Within rev-vdW-DF2, tetragonal AlB2N2P (space group I-4m2) (-3.6% uniaxial strain along [100]) is found to have a cell volume per atom of 9 Å³/atom.

Within MACE-MPA-0 (machine-learned potential), tetragonal Zr-Ga compound Zr2Ga (space group I4/mcm) is found to have a cell volume per atom of 20 Å³/atom. In the lab, it shows a volume of 20.39 Å³/atom (diffraction).

Within DFT-PBEsol, tetragonal scandium gallium aluminum nitride (ScGaAl2N4) (space group P-42m) (+1.2% biaxial strain in the (001) plane) is found to have a cell volume per atom of 12 Å³/atom.

NiAs-type NiBi (space group P6_3/mmc) was studied in SCAN, where its cell volume per atom equals 19 Å³/atom.